DFT results

Formula	Space group	experimental value	Method	Result
AgSr2YS4	No. 65	-	DFT (r2SCAN)	enthalpy of formation -1.96 eV atom⁻¹
MgPd2Sn	No. 225	-	phonons alone in r²SCAN, at 300 K	r2SCAN electron mean free path at 300 K 10.8 nm
LuCd3	No. 63	volume 22.39 Å³/atom (diffraction)	DFT (r2SCAN)	volume per atom 22.4 Å3/atom
Na7InS3	No. 139	-	DFT (PBEsol)	volumetric mass density 2.39 g/cc; N(EF) 0.09 per eV per atom
SrCoB	P4/nmm	-	linear response in PBEsol	electron-phonon coupling parameter λel-ph 0.08
beta-gallium selenide	-	GaSe (phase not stated): formation enthalpy -145 kJ/mol, or -0.7514 eV/atom (single crystal, 298.15 K, combustion and synthesis calorimetry)	r²SCAN+rVV10	enthalpy of formation -0.68 eV atom⁻¹
Rb2ZnGeO4	No. 36	-	DFT (r2SCAN)	volume per atom 17.5 Å3/atom
Bi2O2S (bismuth oxysulfide)	No. 58	-	hybrid DFT (HSE06)	calculated minimum direct band gap 1.94 eV
high-temperature barium metasilicate	-	-	hybrid DFT (HSE06)	calculated bandgap 6.38 eV
Li2BeCl4	No. 31	-	DFT (r2SCAN)	ε∞ 2.45; frequency of the lowest Γ-point optical mode 56 cm⁻¹; highest Γ-point phonon frequency including LO–TO splitting 597 cm⁻¹
CsI3Br	P-6m2	-	r²SCAN+rVV10	calculated bandgap 0.00 eV
NaBeH3	No. 63	-	DFT (r2SCAN)	enthalpy of formation -0.18 eV atom⁻¹